HISS predicts that MgAg2SiS4 (I-4) has a compression modulus of 62 GPa. In experiments on SiSe2 (bulk chain structure of edge-sharing tetrahedra, Ibam), the highest zone-centre phonon is 515 cm⁻¹ (Raman). PET-OMAD-S (machine-learned potential) predicts that SiSe2 (I-42d) (remark: without LO-TO splitting) has an ω_max(Γ) of 441 cm⁻¹. DFT (r2SCAN) gives AlB3As4 (R3m) (at 16 GPa) a relative change in volume ΔV/V0 of -10.88 %. DFT (PBEsol) predicts that Sn2Pd3Ag2 (R3m) has a formation enthalpy of -0.36 eV per atom. DFT (PBEsol) predicts that LaCr2Si2C (P4/mmm) (+1% uniaxial strain along [001]) has a V/N of 14.2 Å3/atom. HSE06+D3 predicts that MgTe (P4/nmm) (remark: doubtful: two programs disagree under rev-vdW-DF2) has a c-axis length of 5.577 Å. DFT (PBEsol) gives SnAlAgTe4 (I-4) a harmonic average of the effective mass of holes over crystal directions of 0.179 m_e, a polycrystalline shear modulus in the Voigt-Reuss-Hill approximation of 15.02 GPa, a Young's modulus (Voigt–Reuss–Hill average) of 38.30 GPa, an elastic constant C11 of 40.09 GPa and an elastic constant C12 of 18.44 GPa. HSEsol gives Cd4ZnS3Se2 (R3m) a V/N of 24.8 Å3/atom. r²SCAN+D3(BJ)-ATM predicts that NaGeCl3 (R3c) (+2.25% biaxial strain in the (0001) plane, other dimensions held) (remark: without LO-TO splitting) has an ω_max(Γ) of 306 cm⁻¹. LAK gives Os2B3 (P63/mmc) a DOS within ~0.2 eV of EF of 0.168 states/eV per atom. r²SCAN+rVV10 predicts that Sn2CdPb2S5 (R-3m) ((0001) in-plane biaxial strain of +1.5%, no out-of-plane cell relaxation) has a strain energy of 4.808 meV per atom and an average in-plane stress (tensile positive) of 2.063 GPa. DFT (LDA) predicts that SnHf3S8 (P2) (remark: doubtful: the gap is so narrow that the bands may be crossed or inverted) has a calculated direct band gap of 0.361 eV.